First-principles data

Formula & Symmetry & Case & Functional & Remark & Result & experimental value \\
\hline
TiWN2 & Cm & neutral Ti vacancy (site 1 of 2), 24-atom cell & vdW-DF-C09 & doubtful & electronic DOS in a window of about ±0.4 eV centered on the Fermi energy 0.246 states/eV per atom & - \\
delafossite copper indium oxide & R$\bar{3}$m & (11$\bar{2}$0) surface, film 9.9 angstroms in thickness & revPBE & - & theoretical band gap 0.3 eV & - \\
Nb2AsP & Imm2 & (010) surface, 6.8 Å film & PBE & - & WF 4.4 eV & - \\
PtSn4 & Ccce & (001) surface, 12.7 Å film & WC & - & WF 4.3 eV & PtSn4 (orthorhombic PtSn4, Ccce): work function = 4.7 eV (film, (010) face, photoemission secondary electron cut-off) \\
As1 Li1 Si1 Zr1 & P4/nmm & (100) surface, film 5.4 angstroms in thickness & LDA & - & WF 4.3 eV & - \\
hafnium titanate & Pc & - & PBEsol & - & a-axis lattice constant 4.841 Å; lattice constant b 5.268 Å; c 4.976 Å; ρ 7.630 g/cm^3; mean nearest-neighbour (NN) spacing 1.917 Å; β angle of the conventional unit cell 95.19 deg & HfTiO4 (Pbcn): density = 7.21 g/cm³ \\
zinc diphosphide & - & (001)-oriented film, with a thickness of about 14 Å & PBEsol & - & electron affinity 3.6 eV & - \\
Ge1 Si11 & Cm & neutral Si self-interstitial, supercell size: 36 atoms, chemical potential limit: Si-rich & MACE-MPA-0 (machine-learned potential) & - & formation enthalpy 2.5 eV & - \\